- tetragonal BGa3P4 (I-42m), Fmm2 ordered phase: DFT-r2SCAN atomic volume 17.8 A^3/atom
- zinc-blende aluminum nitride, under 6 GPa pressure: vdW-DF-cx atomic volume 10.3 A^3/atom [measured: AlN (P63mc) at ambient pressure: volume 10.43 Å³/atom (diffraction)]
- rhombohedral AlBiO3 (R3c), biaxially strained by +1% in the (10-10) plane: MACE-MPA-0 (machine-learned potential) atomic volume 11.8 A^3/atom
- tetragonal ruthenium iron zinc carbide (RuFe2ZnC) (P4/mmm), under 15 GPa pressure: TM atomic volume 10.7 A^3/atom
- rhombohedral C5MoSi4 (R3m), biaxially strained by +0.5% in the (0001) plane: DFT-r2SCAN atomic volume 10.9 A^3/atom
- monoclinic VAg5 intermetallic (P2/m), under 6 GPa pressure: DFT-PBEsol atomic volume 15.8 A^3/atom
- In4Ga2Te3Se3 (P3m1): HSE06+D3 atomic volume 31.4 A^3/atom
- monoclinic Cu2Mn2O6Te (C2/m): PET-OMat-S (machine-learned potential) (remark: not the ground state) atomic volume 14.5 A^3/atom
- orthorhombic C4Ge2Si3Sn3 (Pmm2): DFT-PBEsol atomic volume 16.1 A^3/atom
- tetragonal HfFeNi6 intermetallic (P4/mmm), uniaxial strain ε = +2% along [001]: DFT-PBEsol atomic volume 11.6 A^3/atom
- rhombohedral ordered In0.375Ga0.625As (R3m), R3m ordering, 38% unlike pairs: DFT-PBEsol atomic volume 24.8 A^3/atom
- cubic CaPt4Ag intermetallic (F-43m): HISS atomic volume 17.7 A^3/atom